Crystal & Space group & Case & Functional & Remark & Result & expt. \\
\hline
cubic cadmium(II) fluoride & - & on the lattice of CaF2 & HSE06@PBE & - & theoretical energy band gap 4.88 eV & unstrained CdF2 (Fm-3m): band gap 8.0 eV (approximate value) \\
Ba3IrMn2O9 & R3m & -1.5% biaxial strain in the (0001) plane & DFT (PBEsol) & doubtful & DOS within ~0.4 eV of E$_{F}$ 0.303 states/eV per atom; spin polarisation in the vicinity of the Fermi level -42.06 % & - \\
wurtzite zinc(II) selenide & P6$_{3}$mc & - & DFT (PBE) & - & mean atomic volume 23.7 Å3/atom & volume 22.39 Å³/atom (diffraction) \\
InN$_{2}$Sc & I4$_{1}$/amd & - & SevenNet-0+D3(BJ) (machine-learned potential) & - & Voigt–Reuss–Hill shear modulus 92.30 GPa; polycrystalline Young's modulus (Hill) 237.1 GPa; C$_{11}$ 292.7 GPa; C$_{12}$ 129.1 GPa; C$_{13}$ 125.4 GPa; C$_{33}$ 302.4 GPa & - \\
Hf2ZrVO8 & Cmmm & -3.6% biaxial strain in the (001) plane & MACE-MPA-0 (machine-learned potential) & - & E$_{strain}$ 29.92 meV atom⁻¹; average in-plane normal stress (+ tensile, − compressive) -11.28 GPa & - \\
MgCdZn2O4 & Amm2 & - & DFT (PBE) & - & lowest q = 0 optical phonon frequency ν$_{opt}$ (minus sign if imaginary) 54.58 cm⁻¹ & - \\
AuCu3V4O12 & R-3 & - & PBE+U & - & ΔE$_{f}$ -1.68 eV per atom & - \\
Hg$_{2}$MgO$_{4}$Zn & Pmmm & - & DFT (PBE) & - & DOS within ~0.2 eV of E$_{F}$ 0.153 states/eV per atom & - \\
Br$_{4}$Cl$_{2}$LaSc & Pm & +0.75% uniaxial strain along [001] & r2SCAN meta-GGA & doubtful & effective mass of electrons 2.00 m_e & - \\
CrNiSe$_{2}$ & P$\bar{3}$m1 & -0.8% uniaxial strain along [1-100] & DFT (PBEsol) & - & DOS within ~0.2 eV of E$_{F}$ 0.622 states/eV per atom; spin polarisation in the vicinity of the Fermi level 52.43 %; largest local spin magnetic moment μ$_{spin}$ 2.580 μB; E$_{strain}$ 0.267 meV atom⁻¹; axial stress under uniaxial loading (tensile positive) -0.796 GPa & - \\
Al$_{8}$La$_{2}$Mn & P4/mmm & - & MACE-MPA-0 (machine-learned potential) & - & ΔE$_{f}$ -0.28 eV per atom & - \\
CaMnCo10 & P6/mmm & - & rev-vdW-DF2 & - & total magnetic moment per atom 1.65 μB/atom & - \\
HfMo$_{2}$Si$_{4}$Zr & Pmm2 & - & DFT (PBEsol) & - & mean atomic volume 16.1 Å3/atom & - \\
KO$_{6}$ScTi$_{2}$ & Amm2 & - & DFT (PBE) & - & mean atomic volume 12.3 Å3/atom & - \\
B2 FeV & - & - & r2SCAN meta-GGA & doubtful & elastic Debye temperature θ$_{D}$ 531.9 K & - \\
fcc titanium & - & - & r2SCAN meta-GGA & - & DOS within ~0.2 eV of E$_{F}$ 1.558 states/eV per atom; mean magnitude of the group velocity on the Fermi surface 3.496 10⁵ m/s & - \\